First-principles data

Calculations on CuAu-ordered copper thiogallate with WC yield a directionally averaged hole effective mass (harmonic mean) of 0.322 m_0, a Hill shear modulus of 35.32 GPa, a Young's modulus (Voigt–Reuss–Hill average) of 93.50 GPa, a C11 of 143.8 GPa and a C12 of 47.38 GPa. As measured, CuGaS2 (I-42d) has a hole mass of 0.69 m_e (single crystal, Hall-effect analysis).

With PBE0, we obtain for Hf2ZrMoO8 (P-42m) a computed VBM–CBM gap of 3.92 eV.

Calculations on Zr6RuRh (I4/mmm) with PBEsol yield a C33 of 168.7 GPa, a C44 of 63.29 GPa, a polycrystalline Poisson's ratio ν (Hill average) of 0.327, a speed of sound (longitudinal, polycrystalline) of 4.920 km s⁻¹, a transverse wave speed cT in a polycrystalline solid of 2.493 km s⁻¹ and a Debye temperature derived from elastic moduli of 309.4 K.

With r2SCAN, we obtain for Mg2SnS2Te (I4/mmm) (remark: doubtful: the gap is so narrow that the bands may be crossed or inverted) a computed VBM–CBM gap of 0.08 eV.

With PBEsol, we obtain for zirconium palladium silicide (ZrPdSi3) (P2/m) a softest optical mode frequency at q = 0 (negative if unstable) of 83.79 cm-1.

Calculations on cesium rubidium oxide (Cs3RbO2) (P-4m2) with PBEsol (remark: without LO-TO splitting) yield a highest-frequency Γ mode without LO–TO splitting of 261 cm-1.

Calculations on HfZr2TiO8 (C222) (+1.5% biaxial strain in the (010) plane) with DSH yield a computed Eg (direct) of 5.661 eV.

With r2SCAN, we obtain for Al3P2Sb (Immm) a ΔHf of -0.21 eV/atom.